Calculated properties

MACE-MPA-0 (machine-learned potential) run on tetragonal Ba122 finished: volume = 19.6 Å³/atom [experimental value: volume = 20.43 Å³/atom (293 K, diffraction)]
r2SCAN run on cubic aluminum arsenide(110) surface, 4.1 Å slab finished: ionization potential = 5.92 eV [experimental value: AlAs (F-43m): ionisation energy = 6 eV]
r2SCAN+D3(BJ) run on Cs2LiGaF6 (space group P-3m1), neutral Li interstitial, 30-atom cell, from the pure elements (remark: doubtful: it includes the strain energy of another functional's geometry) finished: formation energy = 1.49 eV
PBE run on rock-salt BaTe (space group Fm-3m), (110) surface, 22.6 Å film finished: electron affinity = 2.67 eV [experimental value: BaTe (cubic, Fm-3m): electron affinity = 1.43 eV (298 K)]
SevenNet-0+D3(BJ) (machine-learned potential) run on Mg2OsH6(111) surface (space group #225), 11.5 Å slab finished: surface energy = 0.71 J/m2
r2SCAN run on argutite (germanium dioxide), (110)-oriented surface, 12.5 Å slab finished: ionization potential = 8.29 eV
HSEsol run on PbCdSeTe(11-20) surface (space group #160), 8.5 Å slab finished: computed smallest direct gap = 1.898 eV
LDA run on CdZnAl4O8 (space group F-43m), neutral Al vacancy, 28-atom cell, from the pure elements (remark: doubtful: it includes the strain energy of another functional's geometry) finished: formation energy = 12.06 eV
PBEsol run on D022 titanium trialuminide(100) surface, 7.6 Å slab finished: work function = 4.40 eV
MS2 run on diamond-cubic germanium(001) surface, hydrogen-terminated film, 9.9 Å thick (remark: doubtful: it includes the strain energy of another functional's geometry) finished: surface energy relative to the bulk and H2 molecules = 0.578 J/m²
PBEsol run on CSi3(11-20) surface (space group #160), 4.9 Å slab finished: work function = 5.08 eV
PBE+D3(BJ) run on Cd2ZnTe3 (space group P3m1) (remark: doubtful: it includes the strain energy of another functional's geometry) finished: formation energy = -0.34 eV/atom
optB86b-vdW run on SnGeSb4Te8 (space group P-1), neutral Sb-on-Te antisite (site 1 of 4), 28-atom cell finished: density of states within about 0.4 eV of the Fermi level = 0.430 states/eV per atom
rSCAN run on MoSiC2 (space group P3m1), neutral Mo vacancy (site 2 of 2), 32-atom cell, from the pure elements (remark: doubtful: it includes the strain energy of another functional's geometry) finished: formation energy = 3.40 eV
PBE run on ordered TaAs0.5P0.5 (space group #44) (remark: doubtful: it includes the strain energy of another functional's geometry) finished: formation energy = -0.72 eV/atom
PBE0 run on H2FeSO5 (space group #15), neutral O vacancy (V_O) (3-fold site), supercell size: 36 atoms finished: computed gap between filled and empty levels = 3.806 eV, net spin moment of the cell = 16 μB, largest spin moment on one atom = 3.696 μB